{"formula": "C8O4Se2", "sg": "Pca21, #29", "xc": "PBEsol+D3(BJ)", "remark": "doubtful: it includes the strain energy of another functional's geometry", "formation energy per atom [eV atom⁻¹]": 0.03}
{"formula": "RuSn2", "sg": "Fm-3m, #225", "xc": "RPA@r2SCAN", "formation energy per atom [eV atom⁻¹]": -0.07}
{"formula": "orthorhombic silicon diselenide", "sg": "Ibam, #72", "observed": "volume = 28.25 Å³/atom (diffraction)", "xc": "LDA", "remark": "doubtful: it relaxed to a cell whose proportions differ from the given one's by over 8%", "mean atomic volume [Å3/atom]": 25.7}
{"formula": "C8H18N2O4", "sg": "C2/m, #12", "case": "1 GPa", "xc": "HSE06+D3(BJ)", "lowest zone-center optical phonon frequency (negative if imaginary) [cm-1]": -118.2}
{"formula": "Hg3Zn3S4Se2", "sg": "P3m1", "xc": "PET-OMat-S+D3(BJ) (machine-learned potential)", "shear modulus (VRH average) [GPa]": 19.33, "isotropic Young's modulus in the Voigt–Reuss–Hill (VRH) scheme [GPa]": 52.32, "second-order elastic constant C11 [GPa]": 81.63, "second-order elastic constant C12 [GPa]": 45.23, "second-order elastic constant C13 [GPa]": 43.44, "second-order elastic constant C33 [GPa]": 111.1}
{"formula": "AlCu7", "sg": "P-6m2", "xc": "r²SCAN", "ρ [g/cm³]": 8.313, "mean NN distance [Å]": 2.547, "unit-cell parameter a [Å]": 5.112, "lattice parameter c [Å]": 4.164, "average of the 12 shortest interatomic distances from the Al site [Å]": 2.557}
{"formula": "Al4PAsSb2", "sg": "Cm, #8", "case": "[001] axis strained by +3%, remaining dimensions unchanged", "xc": "MACE-MPA-0 (machine-learned potential)", "strain energy [meV per atom]": 7.467, "uniaxial stress σ (positive in tension) [GPa]": 3.032}
{"formula": "ordered Sn0.125Si0.875", "sg": "P-4m2, #115", "xc": "SevenNet-0 (machine-learned potential)", "lowest zone-center optical phonon frequency (negative if imaginary) [cm-1]": 90.89}
{"formula": "CaTiF5", "sg": "C2/m, #12", "case": "with the lattice vectors of CaCrF5", "xc": "HSE06", "magnetization M [μ_B/atom]": 0.00}
{"formula": "C4H5N3O2", "sg": "P1, #1", "case": "+1% [010] uniaxial strain", "xc": "HSE06+BSE", "exciton binding energy (lowest direct state) [eV]": 2.693, "photon energy of the first optically allowed exciton resonance [eV]": 2.246}
{"formula": "Ni6SiGe", "sg": "P4/mmm", "case": "+2% uniaxial strain along [100], other dimensions held", "xc": "r²SCAN", "mean NN distance [Å]": 2.456, "shortest center-to-vertex distance in the Si coordination polyhedron [Å]": 2.439, "maximum first-shell Si–neighbour separation r_max [Å]": 2.500}
{"formula": "Nb2CoAl3", "sg": "R-3m, #166", "xc": "v2-sregTM", "D(E) averaged from about 0.2 eV below to about 0.2 eV above EF [states/eV per atom]": 0.809}
{"formula": "Al2B6N5P3", "sg": "P3m1, #156", "case": "+1% [1-100] uniaxial strain", "xc": "PBEsol", "strain energy [meV per atom]": 0.985, "uniaxial stress σ (positive in tension) [GPa]": 3.167}
{"formula": "TiMoSe4", "sg": "P2/m, #10", "xc": "PET-OMat-S (machine-learned potential)", "remark": "doubtful: it includes the strain energy of another functional's geometry", "formation energy per atom [eV atom⁻¹]": -0.75}
{"formula": "CBrN", "sg": "Pmmn, #59", "case": "+1.6% biaxial strain parallel to (010), zero out-of-plane strain", "xc": "HSE06+BSE", "exciton binding energy (lowest direct state) [eV]": 2.627, "photon energy of the first optically allowed exciton resonance [eV]": 3.886, "BSE refractive index at 589 nm": 1.744}
{"formula": "Cd2PtO4", "sg": "Cmmm, #65", "xc": "WC", "remark": "without LO-TO splitting", "ω_max(Γ) [cm-1]": 556}
{"formula": "Pt5Ni7", "sg": "Pmmm", "xc": "r²SCAN", "magnetization M [μ_B/atom]": 0.65}
{"formula": "La5Sn2O12", "sg": "C2/m, #12", "xc": "HSE06", "formation energy per atom [eV atom⁻¹]": -2.83}
{"formula": "CoCuAl", "sg": "I4mm", "case": "at 8 GPa", "xc": "r²SCAN", "calculated band gap [eV]": 0.00}
{"formula": "V2NbB4", "sg": "Immm, #71", "case": "with the lattice vectors of Zr2NbB4", "xc": "LDA", "D(E) averaged from about 0.2 eV below to about 0.2 eV above EF [states/eV per atom]": 0.541}
{"formula": "LaAgPb", "sg": "P63mc, #186", "xc": "r²SCAN", "formation energy per atom [eV atom⁻¹]": -0.63}
{"formula": "LiLa2RuO6", "sg": "C2/m, #12", "xc": "TASK", "magnetization M [μ_B/atom]": 0.30}
{"formula": "YPdSb2", "sg": "P4/nmm, #129", "xc": "SevenNet-l3i5 (machine-learned potential)", "formation energy per atom [eV atom⁻¹]": -0.81}
{"formula": "AgAlSiS4", "sg": "I-4, #82", "xc": "PBEsol", "mean atomic volume [Å3/atom]": 21.4}
{"formula": "CrMg2AuN", "sg": "P4/mmm, #123", "xc": "MVS", "remark": "not the ground state", "calculated band gap [eV]": 0.00}
{"formula": "In2TiSe3", "sg": "P21/m", "xc": "r2SCAN+rVV10", "mean atomic volume [Å3/atom]": 24.7}
{"formula": "SrCa3Ti4O12", "sg": "Amm2", "xc": "LDA", "calculated band gap [eV]": 2.05}
{"formula": "ThZrTiO6", "sg": "Cm, #8", "case": "+1.6% [100] uniaxial strain", "xc": "HSE06", "mean atomic volume [Å3/atom]": 13.8}
{"formula": "CH7P7O4", "sg": "Pc, #7", "case": "+2% equibiaxial strain in (100)", "xc": "r2SCAN+D3(BJ)-ATM", "harmonic mean of the directional hole effective masses [m0]": 1.243}
{"formula": "tetrafluorobenzene (C6H2F4)", "sg": "P21/c, #14", "case": "2 GPa", "xc": "PET-OMat-S+D3(BJ) (machine-learned potential)", "lowest zone-center optical phonon frequency (negative if imaginary) [cm-1]": 66.72}
{"formula": "Fe2Pd3Ni3", "sg": "Pmmm, #47", "case": "-3% equibiaxial strain in (001)", "xc": "vdW-DF", "magnetization M [μ_B/atom]": 1.12}
{"formula": "ZrTiVS6", "sg": "Cm, #8", "case": "with the lattice vectors of ZrTiVSe6", "xc": "r2SCAN+D3(BJ)", "magnetization M [μ_B/atom]": 0.11}